{"formula": "Tm2Hg", "sg": "Pnma, No. 62", "xc": "Meep, on r2SCAN", "wire-grid polarisation extinction ratio for 365 nm light [dB]": 25.2, "transmission of the wire grid at 365 nm [%]": 65}
{"formula": "In4Se3", "sg": "Pnnm, No. 58", "xc": "r²SCAN", "elastic shear modulus [GPa]": 16, "Young modulus [GPa]": 41, "measured": "Young's modulus = 47 GPa (ultrasonic pulse-echo)"}
{"formula": "LaVN3", "sg": "P21/c, No. 14", "xc": "r²SCAN", "average volume per atom [Å³ per atom]": 15.2}
{"formula": "InSbTe3", "sg": "R3m, No. 160", "case": "(01-18) slab", "xc": "r²SCAN", "surface energy γ [J m⁻²]": 0.20}
{"formula": "Fe7O4(PO4)4", "sg": "P-1, No. 2", "xc": "Boltzmann equation in r2SCAN+U", "κ_C/(κ_P + κ_C) at T = 300 K (r2SCAN+U phonon BTE) [%]": 23.52, "mean fractional phonon linewidth ⟨Γ/ω⟩ at T = 300 K from r²SCAN+U [%]": 3.1}
{"formula": "CdI2-type CoI2", "xc": "Meep, on r2SCAN+rVV10 with the gap of HSE06", "wire-grid polarisation extinction ratio for 365 nm light [dB]": 5.2, "transmission of the wire grid at 365 nm [%]": 86}
{"formula": "Ca2MgPd2", "sg": "Immm, No. 71", "case": "(011) slab", "xc": "GGA-PBEsol", "workfunction [eV]": 3.03}
{"formula": "TeS2", "sg": "R-3m, No. 166", "xc": "DD-r2SCANH with spin-orbit coupling", "calculated E_gap [eV]": 0.66}